First-principles data

compound & symmetry & case & theory & remark & result & experiment \\
\hline
MoW2N6 & C222 & - & optB88-vdW & - & harmonic mean of the directional hole effective masses 0.735 mₑ; energy relative to the composition-weighted average of WN$_{2}$ and MoN$_{2}$ in their P6422 forms 2.582 meV/atom & - \\
tetragonal NiTa & P4/nmm & biaxially strained by +1.5% in the (001) plane & mBEEF & - & N(E) within ~0.2 eV of E$_{F}$ 0.537 states/eV per atom; mean Fermi velocity ⟨v$_{F}$⟩ 4.516 10⁵ m/s; strain energy per atom 4.682 meV/atom; direction-averaged in-plane stress σ$_{ip}$ (positive for tension) 3.673 GPa & - \\
MgZnO2 & P-4m2 & -1% uniaxial strain along [001] & PBEsol on HSE06 bands with spin–orbit coupling & - & μ$_{n}$ (directional avg., T = 300 K) 217.8 cm2/V·s; electron mobility parallel to the applied stress at 300 K 213.7 cm2/V·s; average electron mobility perpendicular to the stress at 300 K 219.9 cm2/V·s & - \\
rhombohedral NaScSSe & R3m & - & GAM & - & electron effective mass 1.21 mₑ & - \\
rhombohedral Sn$_{2}$Pd$_{3}$Mg$_{2}$ & R3m & - & r²SCAN & - & formation energy -0.64 eV/atom & - \\
rhombohedral AlIn$_{2}$ScN$_{4}$ & R-3m & - & PET-OMAD-S (machine-learned potential) & without LO-TO splitting & highest Γ-point phonon frequency 635 1/cm & - \\
vanadium mercury bromide VHgBr₄ & No. 12 & - & HSE06+D3(BJ) & not the ground state & lowest optical phonon frequency at Γ (imaginary shown as negative) 47.08 1/cm & - \\
monoclinic CsHS (cesium hydrogen sulfide) & P2$_{1}$/m & biaxially strained by +1% in the (010) plane & r²SCAN & - & cell volume per atom 31.5 Å³ per atom & - \\
A15 iron & Pm-3n & biaxially strained by +2.4% in the (001) plane & HSE06 & - & cell volume per atom 13.2 Å³ per atom & unstrained Fe (Im-3m): volume = 11.84 Å³/atom (diffraction) \\
Mg3ZnO4 & P3m1 & +0.75% biaxial strain in the (0001) plane & GGA-PBEsol & - & strain energy per atom 0.878 meV/atom; direction-averaged in-plane stress σ$_{ip}$ (positive for tension) 1.736 GPa & - \\
MgZn7Ge4 & P-43m & - & PET-OMAD-S (machine-learned potential) & - & formation energy 0.04 eV/atom & - \\
orthorhombic Mg$_{4}$CdSTe$_{4}$ & Imm2 & - & r²SCAN & - & formation energy -1.03 eV/atom & - \\
scheelite-type calcium molybdate & - & - & PBE0@PBE & - & calculated band-gap energy 5.94 eV & band gap = 4.5 eV (tetragonal scheelite, single crystal, optical absorption) \\
trigonal Ag$_{2}$Au$_{2}$CaBa & P-3m1 & at a pressure of 4 GPa & r²SCAN & - & lowest optical phonon frequency at Γ (imaginary shown as negative) 53.77 1/cm & - \\
Nb5WSn2 & P-4m2 & - & r²SCAN & doubtful & resistivity ρ at 300 K 171.7 μΩ·cm & - \\
orthorhombic GaTaO$_{4}$ (gallium tantalate) & Cmmm & +1% strain applied along the [010] axis & r²SCAN & - & strain energy per atom 0.760 meV/atom; uniaxial normal stress (compression negative) 2.374 GPa & - \\
trigonal Sn$_{3}$Ti$_{2}$C$_{5}$ & P3m1 & - & r2SCAN-L & - & cell volume per atom 14.8 Å³ per atom & - \\
rhombohedral Sn$_{5}$S$_{2}$Se$_{3}$ & R-3m & using the Pb$_{5}$S$_{2}$Se$_{3}$ cell parameters & r²SCAN & - & mean NN distance 3.040 Å; mean Sn-site bond distance (CN = 6) 3.048 Å & - \\
MgZn2S2Te & P3m1 & - & r²SCAN & - & cell volume per atom 23.5 Å³ per atom & - \\
α′-Ag3In & Pm-3m & - & r²SCAN & - & lattice parameter a 4.188 Å; mass per unit volume 9.908 g/cm³; mean NN distance 2.962 Å; shortest Ag–X distance (X in the first shell) 2.962 Å; longest Ag–neighbour distance in the first coordination sphere 2.962 Å & a = 4.144 Å (diffraction) \\
tetragonal PtPdCu$_{8}$ & P4/m & - & GGA-PBEsol & doubtful & N(E) within ~0.2 eV of E$_{F}$ 0.388 states/eV per atom & - \\
Cd2Cu5O7 & R3m & - & HSE06 & doubtful: it includes the strain energy of another functional's geometry & formation energy -0.30 eV/atom & - \\
monoclinic In$_{4}$BAs$_{2}$PSb$_{2}$ & Cm & (001) biaxial strain, ε$_{∥}$ = -2.4%, ε$_{⊥}$ = 0 & r²SCAN & without LO-TO splitting & highest Γ-point phonon frequency 596 1/cm & - \\
cubic AuSrBaSb & F-43m & - & DD-r2SCANH & - & calculated band-gap energy 1.02 eV & - \\
hexagonal KBC & P-6m2 & - & PBEsol+D3(BJ) & doubtful: the smearing may have much effect on the result; without LO-TO splitting & highest Γ-point phonon frequency 936 1/cm & - \\
PbGeTe4 & I422 & - & AM05 & - & N(E) within ~0.4 eV of E$_{F}$ 0.269 states/eV per atom; highest zone-center phonon frequency of the computed cell 155.1 1/cm & - \\
orthorhombic Si$_{4}$GeSn$_{3}$ & Pmm2 & - & HSE06 & without LO-TO splitting & highest Γ-point phonon frequency 442 1/cm & - \\
CuPt-ordered Ga$_{2}$PAs & - & biaxially strained by +1% in the (0001) plane & PBEsol on HSE06 bands with spin–orbit coupling & - & μ$_{n}$ (directional avg., T = 300 K) 1676 cm2/V·s; average electron mobility in the strained plane at 300 K 2015 cm2/V·s; p-type carrier mobility at 300 K (orientational average) 318.5 cm2/V·s; ⟨μ$_{h}$⟩ in the strained plane (300 K) 354.2 cm2/V·s; hole mobility μ$_{h}$ normal to the plane of strain at 300 K 246.9 cm2/V·s & GaP0.5As0.5 (alloy, F-43m): electron mobility = 250 cm²/(V s) (single crystal, film, 1.5e+17 carriers per cm³, 300 K, epitaxial, n-type, Se, Te or Sn doped) \\
tetragonal Cu$_{2}$CaSiTe$_{4}$ & I-42m & - & HSE06 & - & formation energy -0.54 eV/atom & - \\
YZrZn2 & P4/mmm & - & MS1 & - & cell volume per atom 20.3 Å³ per atom & - \\
rhombohedral Bi$_{4}$Ga$_{4}$CdTe & R3m & - & SOGGA & - & formation energy 0.02 eV/atom & - \\
Rb2AsCl5 & I4mm & - & r²SCAN & - & lowest optical phonon frequency at Γ (imaginary shown as negative) 38.81 1/cm; mean clamped-ion dielectric constant 2.837; long-wavelength index of refraction (isotropic average) 1.684; n$_{e}$ − n$_{o}$ -0.158 & - \\